DFT results

Cr4Mn6AlIn (P4/mmm), 1 + 1 superlattice by WC => D(E) averaged from about 0.4 eV below to about 0.4 eV above E_F 0.955 states/eV per atom
Eu₂RbKO₄ (P2/m, no. 10), (1,1) superlattice by PBEsol => D(E) averaged from about 0.4 eV below to about 0.4 eV above E_F 1.084 states/eV per atom, spin polarization P close to the Fermi level 100 %, largest on-site spin moment 6.065 μB
Ti2Zn3Rh3 (R-3m), 2 + 2 superlattice by r2SCAN => heat of formation -0.51 eV/atom
ZnZr₂N (Cmcm, no. 63) by PBEsol => heat of formation -1.15 eV/atom
CaCdO2 (P4/mmm), 3 + 3 superlattice by evGW0@r2SCAN => computed energy gap 2.06 eV; vs experimental value: Cd0.5Ca0.5O (alloy, Fm-3m): optical gap = 2.83 eV
CaSrRb₂AsP (Pmm2, no. 25), (1,1) superlattice by PBEsol => heat of formation -0.77 eV/atom
VSe₂ (P-3m1, no. 164) by PBEsol+DMFT => largest lasting magnetic moment of any d shell in the paramagnetic regime 0.541 μB, maximum instantaneous local moment of a d shell 1.916 μB, quasiparticle mass enhancement 1.531
TaAlSi (Pmn21), 2 + 2 superlattice by PET-OMat-S (machine-learned potential) => polycrystalline shear modulus in the Voigt-Reuss-Hill approximation 58.58 GPa, aggregate Young's modulus Y (VRH) 155.2 GPa, highest Γ-point phonon frequency of the simulation cell 384.2 cm-1, polycrystalline Poisson's ratio ν (Hill average) 0.325, longitudinal sound speed in the polycrystalline material 5.183 km/s, S-wave velocity of the polycrystalline material 2.639 km/s